When cubic perovskite MgRbF3 is calculated with DFT-PBE, the volume is 14.0 Å³/atom. We ran DFT (LDA) on wurtzite HgS (P63mc) and found that its volume is 24.8 Å³/atom. As measured, HgS (F-43m) has a volume of 25.05 Å³/atom (diffraction). When Li4Cu2GeSb (P-4m2, #115) (1 + 1 superlattice) is calculated with MACE-MPA-0 (machine-learned potential), the volume is 14.6 Å³/atom. We ran PET-OMat-S (machine-learned potential) on Hf2TiCrN4 (P-3m1) (1 + 1 superlattice) and found that its volume is 10.9 Å³/atom. We ran DFT-PBE on ordered Sn0.125Ge0.125Si0.75 (P3m1, #156) (2 + 2 superlattice) and found that its volume is 22.5 Å³/atom. We ran PET-OMAD-S (machine-learned potential) on V4C2AsP (P-3m1) (2 + 2 superlattice) and found that its volume is 11.2 Å³/atom. When face-centered cubic Ir is calculated with PET-OMat-S (machine-learned potential), the volume is 14.5 Å³/atom. Measurements on Ir (Fm-3m) find a volume of 14.15 Å³/atom (diffraction). When KCuCdS2 (I-4m2, #119) is calculated with MACE-MPA-0 (machine-learned potential), the volume is 23.4 Å³/atom. We ran EAM (force field) on TaWMo4 (Cmme, #67) (2 + 2 superlattice) and found that its volume is 16.0 Å³/atom. When Ga3AlN2P2 (Cm, #8) is calculated with DFT-PBEsol, the volume is 15.2 Å³/atom. We ran DFT-PBEsol on BaAgAs (P63/mmc, #194) and found that its volume is 26.7 Å³/atom. Measurements on it find a volume of 27.32 Å³/atom (diffraction). When trigonal LiNbO3 is calculated with DFT-PBEsol, the volume is 10.5 Å³/atom. Experiment gives LiNbO3 (R3c) a volume of 10.55 Å³/atom (diffraction). We ran DFT-PBE on SnPbP2 (P2/m) (1 + 1 superlattice) and found that its volume is 28.5 Å³/atom. When Hf4Pt2AlGa (Pmmm, #47) (2 + 2 superlattice) is calculated with MACE-MPA-0 (machine-learned potential), the volume is 18.3 Å³/atom. When In2Al4As4BiP (P3m1, #156) (1 + 1 superlattice) is calculated with DFT-PBEsol, the volume is 25.3 Å³/atom. When PdTeSe (P3m1) is calculated with SevenNet-l3i5 (machine-learned potential), the volume is 22.9 Å³/atom.